First-principles data

At the HSE06@PBE level, InGaP2 (P3m1) shows a computed band-gap energy of 1.40 eV. Measurements on InGaP2 (alloy, F-43m) find a band gap of 1.9 eV (295 K).
According to HSE06@PBE, a (10-10)-oriented surface of wurtzite CdTe (12.1 Å film) has a computed band-gap energy of 1.82 eV. Measurements on CdTe (P63mc) find a band gap of 1.47 eV (film, UV-Vis absorption).
At the HSE06@PBE level, monoclinic In2Ga2AlAs4P (Cm) shows a computed band-gap energy of 1.19 eV.
According to DFT-HSE06, a (100)-oriented surface of TiO2-B (5.9 Å film) has a computed band-gap energy of 4.90 eV. When TiO2 (TiO2 (B), C2/m) is measured, the band gap is 3.0 eV (n-type).
At the PBEsol+D3(BJ) level, a (11-20)-oriented surface of rhombohedral Sr2F3Cl (R3m) (8.3 Å film) shows a computed band-gap energy of 5.57 eV.
According to DFT-HSE06, monoclinic Mg2Cd6S3Se5 (Cm) has a computed band-gap energy of 1.91 eV.
According to AM05, a (110)-oriented surface of zincblende ZnSe (F-43m) (12.2 Å film) has a computed band-gap energy of 1.85 eV. In the lab, bulk ZnSe (F-43m) shows a band gap of 2.58 eV (298 K, direct).
At the HSE06@PBE level, a (11-20)-oriented surface of rhombohedral CsLuS2 (R-3m) (7.9 Å film) shows a computed band-gap energy of 3.44 eV.
At the PBE0+D3(BJ) level, a (10-10)-oriented surface of wurtzite InAs (11.2 Å film) shows a computed band-gap energy of 1.86 eV. As measured, InAs (wurtzite, P63mc) has a band gap of 0.48 eV (nanostructure, 10 K, polarized photocurrent spectroscopy).
At the DFT-HSE06 level, monoclinic In4Ga3AlN8 (Pm) shows a computed band-gap energy of 1.47 eV.
According to PBE0@PBE, In2SeS (R3m) has a computed band-gap energy of 1.76 eV.
According to SCAN, the (110) surface of LiBiI4 (Imma) (12.5 Å film) has a computed band-gap energy of 2.05 eV.
At the HSE06@PBE level, monoclinic ordered WS1.5Se0.5 (Pm) shows a computed band-gap energy of 1.28 eV.
At the rev-vdW-DF2 level, a sheet of Ga4SeS3 (Cm) (1 layer) shows a computed band-gap energy of 2.26 eV.
At the DFT-PBE level, a (001)-oriented surface of monoclinic CoAl2 (P2/m) (19.0 Å film) shows a computed band-gap energy of 0.00 eV.
According to PBE0@PBE, HfZrSi2O8 (I-4) has a computed band-gap energy of 7.15 eV.